formula  symmetry  case  lab value  functional  remark  result
Al₂GaN₃Zr₆  C2/m  -  -  r²SCAN  -  calculated band-gap energy 0.00 eV
BrCl₂Rb  R3̄m  -  -  HISS  -  electron effective mass m* 0.91 m0
CoAgSn4  P4/mmm  -  -  HSE  -  formation energy per atom 0.15 eV/atom
InGa3TeSeS2  Cm  -  -  rVV10  -  volume per atom 27.2 A^3/atom
Sc3Pt2Al  Immm  -  -  r²SCAN+SOC  -  calculated band-gap energy 0.00 eV
As₄Sb₂Y₃Zr₃  P1̄  -  -  r²SCAN  -  density 6.292 g/cc; mean distance to the closest neighbouring atom 2.781 Å; cell length a 7.024 Å; lattice parameter b 7.033 Å; c lattice constant 7.065 Å; average distance between Sb and its 6 nearest neighbours 2.970 Å
BaCu₂Rh  R3m  -  -  GGA-PBEsol  -  C13 20.90 GPa; C33 111.3 GPa; C44 7.62 GPa; intraband plasma frequency ωp (isotropic average) 4.220 eV; ωp (basal plane) 4.896 eV; c-axis Drude plasma frequency 2.341 eV
Ga₂O₃ScZr₆  C2/m  -  -  MACE-MPA-0 (machine-learned potential)  -  formation energy per atom -1.38 eV/atom
In₆Ti  Fm3̄m  -  -  MACE-MPA-0 (machine-learned potential)  -  Hill shear modulus 19.87 GPa; E_VRH 52.45 GPa; C11 72.69 GPa; C12 36.41 GPa; C44 21.12 GPa; polycrystalline Poisson's ratio ν (Hill average) 0.320
Na2Al2SeS3  P1  -  -  GGA-PBEsol  -  volume per atom 22.1 A^3/atom
Cl₆HgPb  R3̄  -  -  r²SCAN  -  volume per atom 26.8 A^3/atom
MoPt2-type Pt₂V  -  -2.25% (010) biaxial strain, out-of-plane dimension fixed  -  GGA-PBEsol  -  lowest Γ-point phonon frequency excluding acoustic modes (imaginary reported as negative) 119.5 cm⁻¹
AgAl₄Mg  C2/m  +2.4% (001) biaxial strain  -  EAM (force field)  -  lowest Γ-point phonon frequency excluding acoustic modes (imaginary reported as negative) 65.10 cm⁻¹
P₂SiTa  Amm2  -  -  HSE  -  volume per atom 15.5 A^3/atom
BaInAu2Zn  I-4m2  -  -  optB86b-vdW  -  volume per atom 24.5 A^3/atom
ordered Mg₀.₇₅Cd₀.₂₅Te  P4̄3m  -  Mg0.75Cd0.25Te (alloy, F-43m): band gap = 2.8 eV (film)  DFT-LDA  -  calculated Eg^dir 1.594 eV
Ba₄FIN₂  R3̄m  -  -  GGA-PBEsol  -  volume per atom 26.2 A^3/atom
C₄Hf₃V  Pmmm  -  -  HSE  -  density of states within about 0.2 eV of the Fermi energy 0.222 states/eV per atom
AuNb  P4/mmm  -  -  PET-OMat-S (machine-learned potential)  -  volume per atom 17.8 A^3/atom
Ti5In  P-62m  +0.5% biaxial strain in the (0001) plane  -  SevenNet-l3i5 (machine-learned potential)  without LO-TO splitting  top zone-centre optical mode 194 cm⁻¹
Ag₃Bi₂K₃  R3̄m  -  -  HSE  doubtful: it includes the strain energy of another functional's geometry  formation energy per atom -0.33 eV/atom
BaNiO₄Sr₂  C2/c  at 7.5 GPa  -  rigid-ion Morse (force field)  without LO-TO splitting  top zone-centre optical mode 716 cm⁻¹
ClCsF₆  R3̄  +1.6% (0001) biaxial strain, out-of-plane dimension fixed  -  DD-RSH-CAM+SOC  -  calculated band-gap energy 7.11 eV
PtPdAgAl  P4mm  -  -  GGA-PBEsol  -  Debye temperature (elastic) 308.3 K